Ti2GeN (P63/mmc) by AM05 → formation energy -1.3 eV per atom
monoclinic Sc$_2$CuAgSn$_2$S$_6$ (Cm), -1% uniaxial deformation along [100] by HSE06 → calculated smallest direct gap 2.038 eV
tetragonal Cu$_2$CdI$_4$ (I$\bar{4}$2m) by GFN1-xTB (tight binding) → volume 33 Å³ per atom
Al4BAs3Sb2 (R3m) by PET-OMat-S (machine-learned potential) → volume 24 Å³ per atom
rhombohedral Hf$_2$ZnAl$_3$ (R$\bar{3}$m) by HISS (remark: without LO-TO splitting) → highest zone-center phonon 485 cm⁻¹
tetragonal CaSnTe$_2$ (P4/mmm) by r2SCAN → formation energy -1.1 eV per atom
tetragonal Lu$_3$O$_4$Br (P4/mmm), at the lattice parameters of La$_3$O$_4$Br by r2SCAN → lowest optical phonon at the zone centre (negative if imaginary) -59.77 cm⁻¹, mean electronic relative permittivity 3.785, long-wavelength refractive index (mean over directions) 1.945, birefringence (extraordinary less ordinary index) -0.170
tetragonal ZrTaSi (I4/mmm) by PET-MAD-S 1.6 (machine-learned potential) → formation energy -0.8 eV per atom
MgBe2F6 (P-31m) by r2SCAN → volume 8 Å³ per atom
monoclinic SbNS$_2$F$_6$ (C2/m) by rVV10 → lowest optical phonon at the zone centre (negative if imaginary) 49.55 cm⁻¹
rhombohedral Ge$_3$Si$_7$ (R3m), (0001)-plane biaxial strain: +1.5% by PBEsol (remark: without LO-TO splitting) → highest zone-center phonon 485 cm⁻¹; vs measured: Ge3Si7 (alloy, Fd-3m): highest zone-centre phonon 499 cm⁻¹ (film, Raman)
monoclinic Zr$_2$Co$_2$NiPd (C2/m) by LDA (remark: doubtful: it includes the strain energy of another functional's geometry) → formation energy -0.4 eV per atom